formula	space group	system	method	volume per atom [Å³ per atom]	observed
MgCdZnS$_{3}$	R3m	-	SevenNet-l3i5+D3(BJ) (machine-learned potential)	22.2	-
TaSn	P2$_{1}$3	-	TM	19.6	-
La$_{2}$Cu$_{2}$Sn	Cmmm	-	DFT (r2SCAN)	24.3	-
Mg$_{2}$GaGe	C2	-	DFT-PBEsol	19.6	-
YNiB$_{2}$	Amm2	4 GPa	MACE-MPA-0 (machine-learned potential)	13.2	-
CsRbLi$_{2}$Hg$_{2}$Te$_{4}$	Cmm2	-	PET-MAD-S 1.6 (machine-learned potential)	36.1	-
cinnabar cadmium telluride	P3$_{1}$21	+2.4% (10$\bar{1}$0) biaxial strain	PET-MAD-S 1.6 (machine-learned potential)	32.1	unstrained CdTe (F-43m): volume 34.01 Å³/atom (diffraction)
WMoPt$_{2}$	I4/mmm	-	vdW-DF-cx	15.1	-